DFT results

r2SCAN predicts that InB₃As₄ (R3m) (pressure: 10 GPa) has a lattice constant a of 3.240 Å, a lattice constant c of 40.16 Å, a density of 6.098 g/cm³, a mean distance to the nearest neighbour of 2.085 Å and a mean distance from the In site to its 4 nearest neighbours of 3.029 Å.

HSE06+D3 gives Li₂TeIBr₅ (Cm) (uniaxial strain ε = -2% along [100]) a lattice constant a of 6.749 Å, a lattice constant b of 11.89 Å, a lattice constant c of 6.646 Å, a density of 4.164 g/cm³, a mean distance to the nearest neighbour of 2.677 Å and a shortest distance from I to its first shell of neighbours of 2.834 Å.

r2SCAN gives TaWMo4 (Cmmm) (-2% biaxial strain in the (010) plane) a lattice constant a of 4.398 Å, a lattice constant b of 9.678 Å, a lattice constant c of 4.396 Å, a density of 13.29 g/cm³, a mean distance to the nearest neighbour of 2.713 Å and a shortest distance from Mo to its first shell of neighbours of 2.699 Å.

r2SCAN predicts that WPd₃ (I4/mmm) (pressure: 5 GPa) has a lattice constant a of 3.824 Å, a lattice constant c of 7.925 Å, a density of 14.42 g/cm³, a mean distance to the nearest neighbour of 2.704 Å, a shortest distance from W to its first shell of neighbours of 2.704 Å and a longest distance from W to its first shell of neighbours of 2.753 Å.

r2SCAN predicts that CsYSeTe (R3m) has a lattice constant a of 4.368 Å, a lattice constant c of 26.29 Å, a density of 4.913 g/cm³ and a mean distance to the nearest neighbour of 3.163 Å.

r2SCAN predicts that zinc-blende AlN (uniaxial strain ε = -0.75% along [111]) has a lattice constant a of 4.359 Å, a density of 3.286 g/cm³, a mean distance to the nearest neighbour of 1.883 Å, a shortest distance from Al to its first shell of neighbours of 1.883 Å, a longest distance from Al to its first shell of neighbours of 1.889 Å and a mean transverse strain of 0.111 %. Experimentally, unstrained AlN (wurtzite, P63mc) has a density of 3.26 g/cm³ (300 K). Experimentally, unstrained AlN (zincblende, F-43m) has a = 4.37 Å.

r2SCAN gives CsRb₂BiF₆ (R3) ((0001) plane strained biaxially by +1%) a lattice constant a of 7.017 Å, a lattice constant c of 16.48 Å, a density of 4.444 g/cm³, a mean distance to the nearest neighbour of 2.438 Å, a shortest distance from F to its first shell of neighbours of 2.202 Å and a longest distance from F to its first shell of neighbours of 2.342 Å.

r2SCAN gives Be2SnSiP4 (I-4) (+3% biaxial strain in the (001) plane) a lattice constant a of 5.420 Å, a lattice constant c of 10.30 Å, a density of 3.170 g/cm³, a mean distance to the nearest neighbour of 2.258 Å, a shortest distance from P to its first shell of neighbours of 2.201 Å and a longest distance from P to its first shell of neighbours of 2.512 Å.

r2SCAN gives InAl3N4 (Amm2) a lattice constant a of 3.192 Å, a lattice constant b of 6.420 Å, a lattice constant c of 9.076 Å, a density of 4.495 g/cm³, a mean distance to the nearest neighbour of 1.917 Å and a shortest distance from Al to its first shell of neighbours of 1.852 Å.

r2SCAN predicts that LaY3O6 (R3) has a lattice constant a of 5.894 Å, a lattice constant c of 15.16 Å, a density of 5.479 g/cm³ and a mean distance to the nearest neighbour of 2.252 Å.

PBEsol gives LiSeAsS (Pm) a lattice constant a of 3.811 Å, a lattice constant b of 3.728 Å, a lattice constant c of 5.548 Å, a density of 4.069 g/cm³, a mean distance to the nearest neighbour of 2.394 Å and a β of the conventional cell of 93.09 °.

r2SCAN predicts that Au₂HPS₄ (P1) has a lattice constant a of 6.157 Å, a lattice constant b of 6.172 Å, a lattice constant c of 6.327 Å, a density of 4.787 g/cm³, a mean distance to the nearest neighbour of 1.944 Å and a mean distance from Au to its 2 nearest neighbours of 2.306 Å.

PBEsol predicts that IrIn₂ (I4/mcm) has a lattice constant a of 6.423 Å, a lattice constant c of 5.712 Å, a density of 11.89 g/cm³ and a mean distance to the nearest neighbour of 2.774 Å.

HSE06+D3 predicts that 3R-WS2 (R3m) (-1.6% uniaxial strain along [1-100]) has a lattice constant a of 3.110 Å, a lattice constant c of 18.98 Å, a density of 7.695 g/cm³, a mean distance to the nearest neighbour of 2.378 Å, a shortest distance from S to its first shell of neighbours of 2.378 Å and a longest distance from S to its first shell of neighbours of 2.392 Å. In experiments on unstrained WS2 (3R, R3m), a = 3.162, c = 18.35 Å and the density is 7.73 g/cm³.

r²SCAN+D3(BJ) predicts that Sn₃Pt₂S₈Se₂ (P3m1) has a lattice constant a of 3.643 Å, a lattice constant c of 28.50 Å, a density of 5.883 g/cm³, a mean distance to the nearest neighbour of 2.516 Å, a shortest distance from Pt to its first shell of neighbours of 2.409 Å and a longest distance from Pt to its first shell of neighbours of 2.485 Å.

HSE06 gives MgLa₂TiO₆ (R3̄) a lattice constant a of 5.579 Å, a lattice constant c of 13.43 Å, a density of 6.139 g/cm³ and a mean distance to the nearest neighbour of 2.047 Å.

r2SCAN predicts that Zr₄CoNi (I422) has a lattice constant a of 6.384 Å, a lattice constant c of 5.366 Å, a density of 7.327 g/cm³, a mean distance to the nearest neighbour of 2.714 Å and a mean distance from Ni to its 10 nearest neighbours of 2.720 Å.

r2SCAN gives GaPOS₃ (P1) (uniaxial strain ε = +2.4% along [001]) a lattice constant a of 5.300 Å, a lattice constant b of 5.628 Å, a lattice constant c of 5.815 Å, a density of 2.751 g/cm³, a mean distance to the nearest neighbour of 1.856 Å and a shortest distance from S to its first shell of neighbours of 2.044 Å.

PBEsol predicts that CaCu₂Si₂ (Fmmm) (remark: doubtful: the k-mesh, or the interpolation on it, may be too coarse) has a lattice constant a of 5.668 Å and a lattice constant b of 5.688 Å.

r2SCAN gives fergusonite LaNbO₄ (C2/c) (uniaxial strain ε = -0.8% along [001]) a lattice constant a of 7.353 Å, a lattice constant b of 11.56 Å, a lattice constant c of 5.196 Å, a density of 5.878 g/cm³, a mean distance to the nearest neighbour of 1.973 Å and a shortest distance from Nb to its first shell of neighbours of 1.852 Å. Experiment gives LaNbO4 (monoclinic fergusonite, C2/c) a = 5.558, b = 11.529, c = 5.201 Å (300 K, I2/a setting, powder XRD, on the paper's own axes). Experiment gives unstrained LaNbO4 (monoclinic, C2/c) a density of 5.906 g/cm³ (powder, X-ray density, XRD unit cell).

r2SCAN predicts that In2SnS (I-42d) (+0.75% uniaxial strain along [110]) has a lattice constant a of 6.257 Å, a lattice constant c of 12.73 Å, a density of 5.068 g/cm³, a mean distance to the nearest neighbour of 2.695 Å, a shortest distance from S to its first shell of neighbours of 2.666 Å and a longest distance from S to its first shell of neighbours of 2.670 Å.

r2SCAN predicts that In₂Ga₃As₂Sb₃ (R3m) has a lattice constant a of 4.331 Å, a lattice constant c of 53.21 Å, a density of 5.498 g/cm³, a mean distance to the nearest neighbour of 2.602 Å, a shortest distance from Sb to its first shell of neighbours of 2.644 Å and a longest distance from Sb to its first shell of neighbours of 2.834 Å.

HSE06 predicts that CsRbK₂ZnAs₂ (R3m) has a lattice constant a of 5.889 Å, a lattice constant c of 28.64 Å, a density of 2.963 g/cm³ and a mean distance to the nearest neighbour of 3.027 Å.

r2SCAN predicts that ordered Ge₀.₅Si₀.₅C (P4̄m2) ((001) plane strained biaxially by +1.2%) has a lattice constant a of 3.194 Å, a lattice constant c of 4.421 Å, a density of 4.592 g/cm³, a mean distance to the nearest neighbour of 1.925 Å, a shortest distance from Si to its first shell of neighbours of 1.907 Å and a longest distance from Si to its first shell of neighbours of 1.907 Å.

r2SCAN predicts that HfTaGaC (P3̄m1) ((112̄0) plane strained biaxially by +1%) has a lattice constant a of 3.214 Å, a lattice constant c of 13.84 Å, a density of 11.93 g/cm³, a mean distance to the nearest neighbour of 2.378 Å, a shortest distance from Hf to its first shell of neighbours of 2.240 Å and a longest distance from Hf to its first shell of neighbours of 2.255 Å.

r2SCAN predicts that Mg₃V₂O₈ (Cmce) ((100) plane strained biaxially by +0.5%) has a lattice constant a of 6.011 Å, a lattice constant b of 11.50 Å, a lattice constant c of 8.331 Å, a density of 3.493 g/cm³, a mean distance to the nearest neighbour of 1.791 Å and a shortest distance from O to its first shell of neighbours of 1.695 Å. Experiment gives Mg3V2O8 (Cmce) a = 6.062, b = 11.44, c = 8.315 Å (powder, 298 K, X-ray diffraction, on the paper's own axes). Experiment gives unstrained Mg3V2O8 (orthorhombic, Cmce) a density of 3.473 g/cm³ (calculated crystallographic density).

HSE06 predicts that Ba₃GeO₅ (P4̄3m) has a lattice constant a of 5.564 Å, a density of 5.444 g/cm³ and a mean distance to the nearest neighbour of 2.186 Å. As measured, Ba3GeO5 (tetragonal) has a density of 5.79 g/cm³.

r2SCAN predicts that KNaSbH (P3m1) has a lattice constant a of 5.401 Å, a lattice constant c of 4.632 Å, a density of 2.623 g/cm³, a mean distance to the nearest neighbour of 2.444 Å and a mean distance from Sb to its nearest neighbour of 1.743 Å.

PBEsol predicts that Y₂GaP (C2/m) has a lattice constant a of 6.690 Å, a lattice constant b of 3.854 Å, a lattice constant c of 7.582 Å, a density of 4.947 g/cm³, a mean distance to the nearest neighbour of 2.809 Å and a mean distance from Ga to its 6 nearest neighbours of 3.011 Å.

PBEsol predicts that In₂Sn (C2/m) has a lattice constant a of 10.35 Å, a lattice constant b of 4.614 Å, a lattice constant c of 6.765 Å, a density of 7.434 g/cm³, a mean distance to the nearest neighbour of 3.256 Å and a β of the conventional cell of 105.6 °.

HSE06 gives Cd2BeSSe2 (P3m1) a lattice constant a of 6.989 Å, a lattice constant b of 4.036 Å, a lattice constant c of 10.07 Å, a density of 4.955 g/cm³, a mean distance to the nearest neighbour of 2.376 Å and a mean distance from Be to its nearest neighbour of 2.055 Å.

r2SCAN predicts that Mg₃BN₃ (P4/mmm) ((001) plane strained biaxially by -0.8%) has a lattice constant a of 3.052 Å, a lattice constant c of 7.870 Å, a density of 2.848 g/cm³, a mean distance to the nearest neighbour of 1.749 Å, a shortest distance from Mg to its first shell of neighbours of 2.022 Å and a longest distance from Mg to its first shell of neighbours of 2.233 Å. Experimentally, Mg3BN3 (tetragonal, high-pressure phase) has a density of 2.75 g/cm³.